First-principles data

crystal & symmetry & system & functional & remark & result & experimental value \\
\hline
Li$_{2}$PbIn & P4/mmm, tetragonal & neutral B interstitial, 32-atom supercell, referenced to the pure elements & PBE & doubtful & ΔE$_{f}$ 2.70 eV & - \\
MoSSe & Cm, monoclinic & neutral S vacancy defect (site 1 of 3), simulation box of 27 atoms & PBE+D3(BJ) & - & mean outward relaxation of the nearest neighbours around the defect -0.011 Å; displacement d$_{max}$ of the most displaced host atom 0.069 Å & - \\
In$_{2}$Al$_{3}$GaAs$_{6}$ & C2, monoclinic & - & HSE03 & doubtful: it includes the strain energy of another functional's geometry & mixing energy relative to InGa$_{2}$As$_{3}$ and InAl$_{2}$As$_{3}$ in the I$\bar{4}$m2 structure 1.023 meV per atom & - \\
Sc2InN3 & P-3m1 & (10-10) surface, 8.4 Å film & PBE & - & IP 3.73 eV & - \\
LaPO$_{4}$ & I4$_{1}$/amd, tetragonal & - & PBE & doubtful: it includes the strain energy of another functional's geometry & formation energy from the elements -3.00 eV/atom & LaPO4 (P21/c): formation enthalpy -1994 kJ/mol (powder, 298 K, oxide melt solution calorimetry) \\
AlScGaN3 & I4mm & Zn substituting for Ga, 1 in 5 & PBE & - & calculated largest gap near E$_{F}$ 0.868 eV; calculated E$_{gap}$ (HOMO-LUMO) 0.000 eV & - \\
PdNiSi$_{2}$ & Pmn2$_{1}$, orthorhombic & (100) facet, 6.8-Å-thick slab & PBEsol & - & WF 4.72 eV & - \\
Rh$_{3}$Al & P6$_{3}$/mmc, hexagonal & Ga incorporated on the Al sublattice, 1/6 substitution & r2SCAN & - & lattice parameter a 5.407 Å; unit cell dimension c 4.335 Å; mean dopant-site bond length (CN = 12) 2.690 Å; relative change in mean atomic volume 0.140 % & - \\
ordered Ba$_{0.5}$Sr$_{0.5}$ZrO$_{3}$ & P4/mmm, tetragonal & - & r2SCAN & - & calculated E$_{gap}$ 3.79 eV & - \\
6R-CaSi$_{2}$ & - & Ga incorporated on the Si sublattice (site 1 of 2), 1/16 substitution & r2SCAN & - & lattice parameter a 3.885 Å; unit cell dimension c 30.35 Å; mean dopant-site bond length (CN = 3) 2.412 Å; relative change in mean atomic volume 0.852 % & - \\
TiAs & P63/mmc & - & revTPSS & - & DOS within ~0.4 eV of E$_{F}$ 0.523 states/eV per atom & - \\
ordered In$_{0.25}$Ga$_{0.75}$Te$_{0.5}$Se$_{0.5}$ & P3m1, trigonal & neutral In on the Ga site (next to 1 Ga and 3 Te), simulation box of 32 atoms & PBE+D3(BJ) & - & mean outward relaxation of the nearest neighbours around the defect 0.125 Å; displacement d$_{max}$ of the most displaced host atom 0.192 Å & - \\